Calculated properties

We ran DFT (PBEsol) on tetragonal InGaN2 (space group #123) (under 5 GPa pressure) and found that its volume is 10.9 Å³/atom. When hexagonal NbNi (space group #187) is calculated with SevenNet-0 (machine-learned potential) (remark: without LO-TO splitting), the top optical phonon is 232 cm-1. We ran DFT (PBEsol) on tetragonal Ba2TaRuO6 (space group #123) (ε_[100] = -2%, uniaxial) and found that its density of states within about 0.2 eV of the Fermi level is 0.383 states/eV per atom, its spin polarisation near the Fermi level is -8.01 % and its largest spin moment on one atom is 0.255 μB. We ran DFT (PBE) on hexagonal BaTiIr6Si4 (space group #191) (remark: doubtful) and found that its density of states within about 0.4 eV of the Fermi level is 0.509 states/eV per atom. Experimentally, Ag (Fm-3m) has a bulk modulus of 103.6 GPa (fcc, 298 K). We ran GFN1-xTB (tight binding) on metallic silver and found that its bulk modulus is 113 GPa. We ran DFT (PBEsol) on orthorhombic MnCrF4 (space group #65) and found that its energy of formation is -2.18 eV/atom. We ran MACE-MPA-0 (machine-learned potential) on zincblende zinc monosulfide (space group #216) (ε_[111] = -2%, uniaxial) and found that its energy relative to the unstrained cell is 2.939 meV/atom and its uniaxial stress, positive in tension is -2.321 GPa. When Hf2NbMoN4 (space group P3m1) is calculated with PET-OMat-S (machine-learned potential), the volume is 11.4 Å³/atom. When rhombohedral Cd2Zn3S4Se (space group #160) (fixed Mg2Zn3S4Se cell) is calculated with DFT (PBE), the mean electron mass is 0.16 m_e. We ran DFT (PBE) on tetragonal NaAlTe2 (space group #140) ((001) plane strained biaxially by -1%) and found that its hole mass (harmonic mean over directions) is 0.741 m_e, its energy relative to the unstrained cell is 0.916 meV/atom and its mean in-plane stress, positive in tension is -0.498 GPa. In experiments on unstrained SrTiO3 (cubic perovskite, Pm-3m), the band gap is 3.25 eV. When cubic SrTiO3 (space group Pm-3m) (+2% biaxial strain in the (111) plane) is calculated with RPBE, the calculated band gap is 1.61 eV. We ran r2SCAN meta-GGA on tetragonal barium calcium tungsten oxide (space group #87) ((110) plane strained biaxially by -3%) and found that its energy relative to the unstrained cell is 25.70 meV/atom and its mean in-plane stress, positive in tension is -9.512 GPa. When rhombohedral ZnPtP2 (space group #160) is calculated with DFT (PBEsol), the energy of formation is -0.11 eV/atom. In experiments on GaN (P63mc), the shear modulus is 118 GPa, the Young's modulus is 295 GPa (nanoindentation), the Poisson's ratio is 0.18 (single crystal, 298 K), the longitudinal speed of sound is 7.799 km/s (single crystal, average of measured single-crystal elastic constants) and the transverse speed of sound is 4.444 km/s (single crystal, average of measured single-crystal elastic constants). When B1 gallium mononitride is calculated with GFN1-xTB (tight binding), the shear modulus (Hill average) is 65.17 GPa, the Young's modulus (Hill average) is 163.1 GPa, the energy relative to the wurtzite structure is 381.1 meV/atom, the Poisson's ratio (Hill average) is 0.252, the longitudinal speed of sound in a polycrystal is 5.578 km/s and the transverse speed of sound in a polycrystal is 3.213 km/s. Experiment gives unstrained TiO2 (anatase, I41/amd) a hole mass of 0.8 m_e (298 K). When α-PbO2-type titanium(IV) oxide ((010) plane strained biaxially by -1.5%) is calculated with GFN1-xTB (tight binding), the hole mass (harmonic mean over directions) is 1.182 m_e, the energy relative to the unstrained cell is 3.747 meV/atom and the mean in-plane stress, positive in tension is -4.463 GPa. We ran Stillinger-Weber (force field) on trigonal Zn2SeTe (space group #156) (remark: without LO-TO splitting) and found that its top optical phonon is 314 cm-1.